DFT-PBEsol gives tetragonal ordered LiCl₀.₅Br₀.₅ (space group P-4m2) (at 1 GPa) an εs of 4.5.
DFT-PBEsol predicts that hexagonal K₂HfH₆ (space group P-62m) (+0.5% biaxial strain in the (0001) plane) has a ΔE vs. the undeformed cell of 0.173 meV per atom and a half-trace of the in-plane stress tensor (compression negative) of 0.449 GPa.
DFT-HSE06 gives Cd4Zn2Se2Te3S (space group P1) a computed band gap Eg of 1.62 eV.
MVS predicts that cubic ordered Al₀.₂₅In₀.₇₅Te (space group Pm-3m) (remark: doubtful) has a mean density of states in a window of roughly ±0.2 eV centred on EF of 0.377 states/eV per atom.
Stillinger-Weber (force field) predicts that Cd5S2Se3 (space group R3m) (+1% biaxial strain in the (0001) plane, other dimensions held) (remark: without LO-TO splitting) has an ω_max(Γ) of 360 cm⁻¹.
HISS predicts that monoclinic Rb₂Zn₂OSe₂ (space group C2/m) has a hole eff. mass (directional harmonic avg.) of 0.638 m_e, a Voigt–Reuss–Hill shear modulus of 19.32 GPa, a modulus of elasticity (Hill average) of 48.11 GPa, a highest zone-center phonon frequency of the computed cell of 678.3 cm⁻¹, a Poisson's ratio νH in the Hill approximation of 0.245 and a vL (polycrystal) of 3.489 km s⁻¹.
PET-MAD-S 1.6 (machine-learned potential) gives tetragonal BaInGa₃ (space group I-4m2) a volume of 24.2 A^3/atom.
rev-vdW-DF2 gives tetragonal SiC (space group P4₂/mnm) a computed smallest valence-to-conduction band gap at the same k-point of 2.838 eV. Experiment gives SiC (3C, F-43m) a smallest direct gap of 6.0 eV (298 K).
DFT (LDA) gives Mg2NiO3 (space group Immm) a maximum local spin moment of 1.379 Bohr magnetons.
DFT-HSE06 gives B2 RhAl an E_form of -1.36 eV atom⁻¹. In experiments on it, the formation enthalpy is -212.7 kJ/mol (powder, direct synthesis calorimetry).
DFT-HSE06 predicts that TaWSiC3 (space group P3m1) has a bulk modulus B0 of 240 GPa.
PBEsol+DMFT predicts that L11 PtPd (space group R-3m) has a largest local d moment surviving at long times in the paramagnet of 0.094 Bohr magnetons, a largest instantaneous d-electron local moment of 0.745 Bohr magnetons and a quasiparticle mass renormalisation of 1.082.
DFT-r2SCAN gives orthorhombic Cs₂PdBr₃Cl (space group Amm2) (remark: doubtful) an average electron effective mass of 1.22 m_e.
PET-MAD-S 1.6 (machine-learned potential) gives trigonal RaInO₆I (space group P312) (remark: without LO-TO splitting) an ω_max(Γ) of 646 cm⁻¹.
PET-OMAD-S (machine-learned potential) gives tetragonal W₄RhAl₅ (space group P4/m) a lowest optical phonon frequency at Γ (imaginary shown as negative) of 48.92 cm⁻¹.
MACE-MPA-0 (machine-learned potential) predicts that LiCa2SbO (space group P4/mmm) has a lowest optical phonon frequency at Γ (imaginary shown as negative) of 108.2 cm⁻¹.